Calculated properties

MgScAu2Si2 (space group P-6m2)
functional: DFT (PBEsol)
density of states within about 0.4 eV of the Fermi energy: 0.303 states/eV per atom

MgAl2B6, film, in (10-10) orientation,, film thickness ca. 14 Å, Miller–Bravais indices {11-20} in the hexagonal parent, Sn substitution at the outermost Al positions
functional: DFT (PBEsol)
remark: doubtful
E_vac − EF: 3.91 eV

tetragonal ZrOS, neutral Zr vacancy, calculated in a cell of 24 atoms
functional: HSE06 hybrid DFT
remark: doubtful
total spin magnetic moment of the cell: 0.500 μ_B
maximum atom-resolved spin moment: 0.448 μ_B

cubic CsRbHgTe (space group No. 216), neutral Rb vacancy, calculated in a cell of 32 atoms
functional: HSE06 hybrid DFT
calculated widest DOS gap near the Fermi level EF: 1.318 eV
calculated occupied-unoccupied gap: 0.378 eV
total spin magnetic moment of the cell: 1 μ_B
maximum atom-resolved spin moment: 0.183 μ_B

CaMgLa2 (space group P4/mmm), (110) surface, 5.7 Å film
functional: HSE03+SOC
calculated energy band gap: 0.00 eV

monoclinic K4CuAgSbBi (space group No. 8)
functional: PET-OMAD-S (machine-learned potential)
Voigt–Reuss–Hill shear modulus: 9.68 GPa
VRH Young's modulus: 24.46 GPa
largest normal-mode wavenumber at the simulation cell's Brillouin-zone center: 220.5 1/cm
enthalpy of mixing ΔH_mix from the Amm2 end members K4Cu2SbBi and K4Ag2SbBi: 2.266 meV/atom
Poisson's ratio (Hill): 0.263
speed of sound (longitudinal, polycrystalline): 2.696 km s⁻¹

tetragonal MnGaGe (space group No. 129)
functional: SCAN+rVV10
density of states within about 0.4 eV of the Fermi energy: 0.420 states/eV per atom
spin polarisation in the vicinity of the Fermi level: 22.31 %
maximum atom-resolved spin moment: 2.398 μ_B
lab value: ordered moment 1.66 μB (Cu2Sb type, for Mn, M(I) site)

rhombohedral KLiTlSb (11-20) surface (space group No. 160), film 9.4 angstroms in thickness
functional: HSE06 hybrid DFT
⟨dNN⟩: 2.971 angstrom
film thickness measured between the outermost atomic centers: 7.538 angstrom
shortest interatomic distance: 2.649 angstrom

Sr6TeS4Se (space group C2/m)
functional: r2SCAN meta-GGA
heat of formation: -2.35 eV per atom

monoclinic Pb2Sn2MgCdSe6 (space group No. 5)
functional: vdW-DF-cx
remark: doubtful: it includes the strain energy of another functional's geometry
heat of formation: -0.68 eV per atom

γ-InSe (space group R3m), sheet, 1 layer
functional: r²SCAN+D4
electron affinity (EA): 4.22 eV
lab value: InSe (layered, R3m): electron affinity 4.45 eV (few layers)

PbTe, film, in (11-20) orientation,, roughly 11 angstroms thick
functional: HISS
calculated direct band gap: 0.235 eV

monoclinic Ca2Pd2TeSeO12 (space group No. 5)
functional: HSE06 hybrid DFT
density ρ: 5.126 g/cm^3
⟨dNN⟩: 1.923 angstrom
unit-cell parameter a: 11.32 angstrom
lattice parameter b: 8.758 angstrom
c lattice constant: 5.046 angstrom
interaxial angle β in the conventional cell: 116.4 °

orthorhombic Sc2BiSbO8 (100) surface (space group No. 65), film 10.0 angstroms in thickness
functional: DFT-LDA
remark: doubtful: it includes the strain energy of another functional's geometry
γ_surf: 1.75 J/m^2

NiAs-type AlP (space group No. 194), Mn atom occupying an Al lattice site, 1 in every 18 substituted
functional: PBEsol+SOC
density of states within about 0.4 eV of the Fermi energy: 0.202 states/eV per atom
total spin magnetic moment of the cell: 3.123 μ_B
maximum atom-resolved spin moment: 3.006 μ_B
magnitude of the largest atomic orbital magnetic moment: 0.011 μ_B

hexagonal CaZnGe (space group No. 194), Al atom occupying a Zn lattice site, 1 in every 8 substituted
functional: r2SCAN meta-GGA
density of states within about 0.4 eV of the Fermi energy: 0.289 states/eV per atom

monoclinic Fe3Ni (space group No. 10)
functional: r²SCAN+rVV10
density of states within about 0.4 eV of the Fermi energy: 0.654 states/eV per atom
spin polarisation in the vicinity of the Fermi level: -59.02 %
maximum atom-resolved spin moment: 2.862 μ_B

orthorhombic GdMnGe2O7 (space group No. 67), neutral Gd-on-Mn antisite defect, 44-atom supercell, referenced to the pure elements
functional: r2SCAN meta-GGA
remark: doubtful: it includes the strain energy of another functional's geometry
E_f: -3.01 eV

monoclinic In3Ga3Al2As8 (space group No. 8), Be atom occupying an Al lattice site (site 1 of 2), 1 in every 6 substituted
functional: DFT (PBEsol)
calculated occupied-unoccupied gap: 0.000 eV

orthorhombic CdSiPAs (space group No. 24)
functional: r2SCAN meta-GGA
heat of formation: -0.24 eV per atom

monoclinic Cd4OSe2S (space group No. 7)
functional: HSE06 hybrid DFT
enthalpy of mixing ΔH_mix from the Pmn21 end members Cd4OS3 and Cd4OSe3: -0.251 meV/atom

rhombohedral InGa2B2As5 (space group No. 160), Al atom occupying a B lattice site (site 2 of 2), 1 in every 8 substituted
functional: r2SCAN meta-GGA
calculated occupied-unoccupied gap: 0.000 eV

rock-salt PbSe (space group Fm-3m), Ta substituting for Pb, 1 in 16
functional: rev-vdW-DF2
remark: doubtful: it includes the strain energy of another functional's geometry
ΔE_sub: 2.17 eV

hexagonal NbCr6Ge6 (space group No. 191)
functional: r2SCAN meta-GGA
density of states within about 0.4 eV of the Fermi energy: 0.838 states/eV per atom

tetragonal YIrAl4Si2 (space group No. 123), Zn atom occupying an Al lattice site, 1 in every 16 substituted
functional: DFT (PBEsol)
density of states within about 0.4 eV of the Fermi energy: 0.322 states/eV per atom

Fr4K2ICl5 (space group P-3m1)
functional: r2SCAN meta-GGA
heat of formation: -2.10 eV per atom

rhombohedral Nb3Mo3CuAl (space group No. 146)
functional: r²SCAN+SOC
density of states within about 0.4 eV of the Fermi energy: 1.031 states/eV per atom

IrNi7 (space group Fm-3m), Zn substituting for Ni (next to 2 Ir and 10 Ni), 1 in 28
functional: DFT (PBEsol)
density of states within about 0.4 eV of the Fermi energy: 1.535 states/eV per atom
spin polarisation in the vicinity of the Fermi level: -41.11 %
total spin magnetic moment of the cell: 16.99 μ_B
maximum atom-resolved spin moment: 0.805 μ_B

Pt2Fe2NiSi2 (space group Cm)
functional: SevenNet-0 (machine-learned potential)
heat of formation: -0.46 eV per atom

monoclinic Cd3Zn2S2Te3 (space group No. 8), neutral interstitial H, 30-atom supercell, referenced to the pure elements
functional: DFT (PBEsol)
E_f: 1.11 eV

tetragonal BaCa3Pd (space group No. 107), neutral Ca-on-Ba antisite defect, 25-atom supercell, referenced to the pure elements
functional: optB86b-vdW
remark: doubtful: it includes the strain energy of another functional's geometry
E_f: 0.07 eV

monoclinic MoW5S3Te9 (space group No. 8), widely separated impurity pair
functional: vdW-DF-cx
calculated occupied-unoccupied gap: 0.000 eV